First-principles data

[PBE] AlCuTe2 (space group #156), -3% biaxial strain in the (0001) plane, other dimensions held (remark: without LO-TO splitting): highest optical phonon frequency at Γ = 370 cm⁻¹
[PET-OMAD-S (machine-learned potential)] V2Ti2CN (space group #12) (remark: without LO-TO splitting): highest optical phonon frequency at Γ = 794 cm⁻¹
[PBEsol] ordered Sn0.25Si0.75 (space group #115) (remark: without LO-TO splitting): highest optical phonon frequency at Γ = 454 cm⁻¹
[LDA] ordered Sn0.5Ge0.5 (space group #12) (remark: without LO-TO splitting): highest optical phonon frequency at Γ = 168 cm⁻¹
[PBEsol] Ti2CaSrO6 (space group #121), +1.5% shear strain between [100] and [001] (remark: without LO-TO splitting): highest optical phonon frequency at Γ = 817 cm⁻¹
[GFN1-xTB (tight binding)] wurtzite GaAs, +2% biaxial strain in the (10-10) plane, other dimensions held (remark: without LO-TO splitting): highest optical phonon frequency at Γ = 205 cm⁻¹; vs lab value: GaAs (P63mc): highest zone-centre phonon = 267 cm⁻¹ (nanostructure, Raman scattering at room temperature)
[Stillinger-Weber (force field)] Zn2HgS3 (space group P3m1) (remark: without LO-TO splitting): highest optical phonon frequency at Γ = 458 cm⁻¹
[PBEsol] fluorite-type SrCl2 (space group #225), +2% biaxial strain in the (001) plane, other dimensions held (remark: without LO-TO splitting): highest optical phonon frequency at Γ = 176 cm⁻¹